When LiTaO3 (R3c) is measured, the band gap is 4.7 eV. With PBE, we obtain for ilmenite-type lithium tantalate a computed band gap of 4.41 eV.

Calculations on the (11-20) surface of PtNi2Cu2Al5 in P3m1 (6.0 Å film) with LDA yield a computed band gap of 0.00 eV.

Calculations on thortveitite-type manganese(II) pyrophosphate with HSE03 yield a computed band gap of 4.20 eV.

With PBE, we obtain for LiAg3O2 in Ibam a computed band gap of 0.76 eV.

Experiment gives bulk NaCl (rock salt, Fm-3m) a band gap of 8.75 eV (mostly low-temperature values). Calculations on the (110) face of B1 sodium chloride (film 4.0 angstroms in thickness) with HSE06@PBE yield a computed band gap of 5.77 eV.

In experiments on ReSSe (alloy, P-1), the optical gap is 1.39 eV (exciton peak in optical absorption). Calculations on ReSSe in P-1 with PBE+D3(BJ) yield a computed band gap of 1.08 eV.

Calculations on ordered BiSbSe1.5Te1.5 in Cm with PBEsol+D3(BJ) yield a computed band gap of 0.15 eV.

With HSE06@PBE, we obtain for a slab model of the (0001) surface of SrCd2P2 (ca. 15 Å thick, in the ordered crystal's own setting, outermost Cd sites occupied by Mg) a computed band gap of 1.82 eV.

Experimentally, bulk Bi2Te2S (R-3m) has a band gap of 0.22 eV (polycrystal, from the Seebeck coefficient against temperature). With HSE06@PBE, we obtain for a two-dimensional crystal of Bi2Te2S in R-3m (3L) a computed band gap of 0.69 eV.

Calculations on the (001) face of BaSeS3 in P2_1/m (film 20.4 angstroms in thickness) with PBE0@PBE yield a computed band gap of 2.62 eV.

With LDA, we obtain for a slab model of the (010) surface of FeSb2 (iron diantimonide) (thickness ≈ 13 Å) (remark: doubtful) a computed band gap of 0.00 eV.

Calculations on the (11-20) face of ordered Cd0.5Zn0.5Se0.5Te0.5 in P3m1 (film 8.5 angstroms in thickness) with PBE+D3(BJ) yield a computed band gap of 1.62 eV.

Calculations on In2BAlSb4 in P1 with PBE yield a computed band gap of 0.00 eV.

With RPBE, we obtain for the (100) face of ordered Ta0.5Nb0.5As0.5P0.5 in Imm2 (film 6.7 angstroms in thickness) a computed band gap of 0.00 eV.

Calculations on the (100) face of Zr3Si2 in P4/mbm (film 7.1 angstroms in thickness) with PBE yield a computed band gap of 0.00 eV.

With LDA, we obtain for Cs2Zn2B2As3PO16 in P1 a computed band gap of 3.78 eV.

Calculations on a (001) film of KI (about 10 Å thick, with Cs for the outermost K) with HSE06 yield a computed band gap of 4.53 eV.

Calculations on ordered CsHgSbSe0.5S2.5 in Cm with HSE06@PBE yield a computed band gap of 1.84 eV.

Calculations on the (010) surface of BaNCSCl in P21/m (11.4 Å film) with PBEsol yield a computed band gap of 3.90 eV.

With LDA, we obtain for a sheet of BiSbSeTe2 in R3m (2 layers) a computed band gap of 0.42 eV.

Calculations on WGe2 in I4/mmm with PBE yield a computed band gap of 0.00 eV.

Calculations on the (110) surface of SnGe in F-43m (6.5 Å film, hydrogen-capped) with LDA yield a computed band gap of 1.12 eV.

With LDA, we obtain for HfZrVRe3 in P6_3mc a computed band gap of 0.00 eV.

As measured, SiO2 (P42/mnm) has an optical gap of 8.75 eV (single crystal, 290 K, optical absorption threshold). With LDA (VWN), we obtain for stishovite (silica) in P4_2/mnm a computed band gap of 5.01 eV.